EuOBr (P4/nmm), +2.4% uniaxial strain along [001], other dimensions held / r²SCAN+D3(BJ) / density of states within about 0.2 eV of the Fermi level 0.450 states/eV per atom / spin polarisation near the Fermi level 99.94 % / largest spin moment on one atom 5.935 μB / energy relative to the unstrained cell 0.470 meV/atom / uniaxial stress, positive in tension 0.489 GPa
Ge2N2O (Cmc2_1), [010] axis strained uniaxially by -1% / DFT (PBEsol) / lowest optical phonon at the zone centre (negative if imaginary) 136.5 cm⁻¹ / mean electronic relative permittivity 4.114 / long-wavelength refractive index (mean over directions) 2.028 [measured: Ge2N2O (phase not stated): refractive index = 1.8 (film, GeO2 layer nitrided by long ammonia anneal)]
tetragonal TlInTe2, biaxial ε_∥ = -1%, (100) plane / DFT (PBEsol) (remark: doubtful: the gap is so narrow that the bands may be crossed or inverted) / calculated smallest direct gap 0.310 eV
Sr3AsClBr2 (P4/mmm), (001) plane strained biaxially by +1%, remaining dimensions unchanged / TASK / hole mass (harmonic mean over directions) 0.530 m_e
LuAg2 (P6/mmm) / r²SCAN+SOC / volume 20.8 Å³ per atom
BaAu4Se3 (Cmcm) / MACE-MPA-0 (machine-learned potential) (remark: without LO-TO splitting) / highest zone-center phonon frequency 156 cm⁻¹
NiPd3 (Cmmm), same cell size and shape as PtPd3 / DFT (LDA) / calculated band gap 0.00 eV
Ba2SrIn3Ge3H3 (R3) / DFT (PBEsol) / volume 22.3 Å³ per atom
Cd2Zn6S5Te3 (P3m1) / PET-MAD-S 1.6 (machine-learned potential) (remark: without LO-TO splitting) / highest zone-center phonon frequency 325 cm⁻¹
rock-salt SnTe (Fm-3m), +0.5% uniaxial strain along [111] / M06-2X / calculated smallest direct gap 2.258 eV / median energy of the optical transitions 3.760 eV [measured: unstrained SnTe (rock salt, Fm-3m): band gap = 0.18 eV]
beta-TiPt / RPA@PBEsol (remark: doubtful: it includes the strain energy of another functional's geometry) / formation energy -0.80 eV per atom
TlPtF3 (Pm-3m) / DFT (PBEsol) / bulk modulus 87 GPa
Cu3IrGa8 (Pm-3m) / DFT (r2SCAN) / volume 16.1 Å³ per atom
YF3 (Pmmn) / DFT (PBEsol) / mean electron effective mass 2.48 electron masses
Rb2MgH4 (I4/mmm) / MACE-MPA-0 (machine-learned potential) / volume 17.7 Å³ per atom
Zr6MoWN12 (Cm), [010] axis strained uniaxially by +1% / PET-MAD-S 1.6 (machine-learned potential) / volume 12.5 Å³ per atom
SnGeSe2 (Imma) / DFT (PBEsol) / energy relative to the R-3m order 14.50 meV/atom
HfVSe3Te (Pm) / HSE03 / calculated band gap 0.00 eV
Ba2Li6In (P-3m1) / WC / density of states within about 0.2 eV of the Fermi level 0.571 states/eV per atom
V4GaGeC2 (P-6m2) / RPA@r²SCAN / formation energy -0.54 eV per atom
Ni4Cu5 (I4/mmm) / MACE-MPA-0 (machine-learned potential) / bulk modulus 151 GPa
RuCoPtAl (F-43m) / DFT (PBEsol) / density of states within about 0.2 eV of the Fermi level 0.978 states/eV per atom / mean Fermi velocity 1.749 10⁵ m/s / spin polarisation near the Fermi level 15.90 % / largest spin moment on one atom 1.180 μB
NbMoTi2O8 (C222), biaxial ε_∥ = -1.5%, (001) plane / PET-OMat-S (machine-learned potential) / volume 12.7 Å³ per atom
FeCo8 (I4/mmm) / DFT (r2SCAN) / density of states within about 0.2 eV of the Fermi level 0.675 states/eV per atom / spin polarisation near the Fermi level -62.42 % / largest spin moment on one atom 2.868 μB